{"compound": "AgNaO2", "space_group": "C2/m", "system": "+1.5% shear strain between [010] and [100]", "method": "PBEsol", "remark": "without LO-TO splitting", "maximum zone-center phonon frequency (no LO-TO splitting) [cm⁻¹]": 579}
{"compound": "hexagonal CrSi2", "system": "-1.5% biaxial strain in the (0001) plane", "method": "PBE", "remark": "without LO-TO splitting", "maximum zone-center phonon frequency (no LO-TO splitting) [cm⁻¹]": 477, "observed": "CrSi2 (P6222): highest zone-centre phonon 456 cm⁻¹ (the highest Raman-active mode, at 295 K, by Raman spectroscopy, on a single crystal)"}
{"compound": "Cd2BiAsTe6", "space_group": "P31m", "method": "MACE-MPA-0 (machine-learned potential)", "remark": "without LO-TO splitting", "maximum zone-center phonon frequency (no LO-TO splitting) [cm⁻¹]": 189}
{"compound": "N-melilite La2Si3N4O3", "method": "PBE", "remark": "without LO-TO splitting", "maximum zone-center phonon frequency (no LO-TO splitting) [cm⁻¹]": 986}
{"compound": "TiO2", "space_group": "P3221", "method": "PBE", "remark": "without LO-TO splitting", "maximum zone-center phonon frequency (no LO-TO splitting) [cm⁻¹]": 953, "observed": "TiO2 (rutile, P42/mnm): highest zone-centre phonon 826 cm⁻¹ (single crystal, B2g mode)"}
{"compound": "ordered Sc0.5Ga0.5N", "space_group": "P3m1", "system": "on the lattice of ScAlN2", "method": "PBEsol", "remark": "without LO-TO splitting", "maximum zone-center phonon frequency (no LO-TO splitting) [cm⁻¹]": 641}
{"compound": "NbTaAg2O6", "space_group": "R-3", "method": "MACE-MPA-0+D3(BJ) (machine-learned potential)", "remark": "without LO-TO splitting", "maximum zone-center phonon frequency (no LO-TO splitting) [cm⁻¹]": 886}
{"compound": "Cd2MgO3", "space_group": "P-3m1", "system": "-2% biaxial strain in the (0001) plane", "method": "PBE", "remark": "without LO-TO splitting", "maximum zone-center phonon frequency (no LO-TO splitting) [cm⁻¹]": 497}
{"compound": "CsAu3Se2", "space_group": "P-3m1", "system": "-1.5% biaxial strain in the (10-10) plane", "method": "r²SCAN", "remark": "without LO-TO splitting", "maximum zone-center phonon frequency (no LO-TO splitting) [cm⁻¹]": 239}
{"compound": "zinc-blende InP", "space_group": "F-43m", "method": "r²SCAN", "remark": "without LO-TO splitting", "maximum zone-center phonon frequency (no LO-TO splitting) [cm⁻¹]": 296, "observed": "highest zone-centre phonon 302 cm⁻¹ (zinc blende, confocal micro-Raman)"}
{"compound": "Cs4SeS4", "space_group": "P-43m", "method": "PET-MAD-S 1.6 (machine-learned potential)", "remark": "without LO-TO splitting", "maximum zone-center phonon frequency (no LO-TO splitting) [cm⁻¹]": 275}
{"compound": "diamond cubic Si", "space_group": "Fd-3m", "method": "PET-MAD-S 1.6 (machine-learned potential)", "remark": "without LO-TO splitting", "maximum zone-center phonon frequency (no LO-TO splitting) [cm⁻¹]": 510, "observed": "highest zone-centre phonon 520 cm⁻¹ (diamond cubic, single crystal, micro-Raman)"}
{"compound": "Mg6AuPd", "space_group": "P4/mmm", "method": "EAM (force field)", "remark": "without LO-TO splitting", "maximum zone-center phonon frequency (no LO-TO splitting) [cm⁻¹]": 305}
{"compound": "NbZr3N4", "space_group": "Cmmm", "system": "+1.12% shear strain between [001] and [010]", "method": "PBEsol", "remark": "without LO-TO splitting", "maximum zone-center phonon frequency (no LO-TO splitting) [cm⁻¹]": 541}
{"compound": "ordered In0.5Ga0.5Se", "space_group": "P-3m1", "system": "-2.4% biaxial strain in the (0001) plane", "method": "PBE+D3(BJ)", "remark": "without LO-TO splitting", "maximum zone-center phonon frequency (no LO-TO splitting) [cm⁻¹]": 274}
{"compound": "Ga5In2As7", "space_group": "Cm", "system": "Cm order with 48% unlike pairs", "method": "PET-MAD-S 1.6 (machine-learned potential)", "remark": "without LO-TO splitting", "maximum zone-center phonon frequency (no LO-TO splitting) [cm⁻¹]": 260}
{"compound": "2H delafossite InAgO2", "system": "-3% biaxial strain in the (0001) plane, other dimensions held", "method": "PBE", "remark": "without LO-TO splitting", "maximum zone-center phonon frequency (no LO-TO splitting) [cm⁻¹]": 646, "observed": "unstrained InAgO2 (3-layer polytype, R-3m): highest zone-centre phonon 614 cm⁻¹ (powder, Raman)"}
{"compound": "wurtzite ZnO", "space_group": "P63mc", "system": "-2% uniaxial strain along [11-20]", "method": "PET-MAD-S 1.6 (machine-learned potential)", "remark": "without LO-TO splitting", "maximum zone-center phonon frequency (no LO-TO splitting) [cm⁻¹]": 548, "observed": "unstrained ZnO (P63mc): highest zone-centre phonon 551.7 cm⁻¹ (single crystal, 10 K, inelastic neutron scattering)"}
{"compound": "WMo", "space_group": "Cmme", "method": "MACE-MPA-0 (machine-learned potential)", "remark": "without LO-TO splitting", "maximum zone-center phonon frequency (no LO-TO splitting) [cm⁻¹]": 233}
{"compound": "CdCaBr4", "space_group": "P2/m", "system": "+3% uniaxial strain along [001]", "method": "PBE+D3(BJ)", "remark": "without LO-TO splitting", "maximum zone-center phonon frequency (no LO-TO splitting) [cm⁻¹]": 224}
{"compound": "anti-NiAs-type NbN", "method": "MACE-MPA-0 (machine-learned potential)", "remark": "without LO-TO splitting", "maximum zone-center phonon frequency (no LO-TO splitting) [cm⁻¹]": 613}
{"compound": "InCu2Ag", "space_group": "F-43m", "method": "PET-OMat-S (machine-learned potential)", "remark": "without LO-TO splitting", "maximum zone-center phonon frequency (no LO-TO splitting) [cm⁻¹]": 164}
{"compound": "Ni6FeMn", "space_group": "Fm-3m", "method": "PET-OMat-S (machine-learned potential)", "remark": "without LO-TO splitting", "maximum zone-center phonon frequency (no LO-TO splitting) [cm⁻¹]": 298}
{"compound": "HgNiLaSi", "space_group": "Cmmm", "method": "SevenNet-0 (machine-learned potential)", "remark": "without LO-TO splitting", "maximum zone-center phonon frequency (no LO-TO splitting) [cm⁻¹]": 380}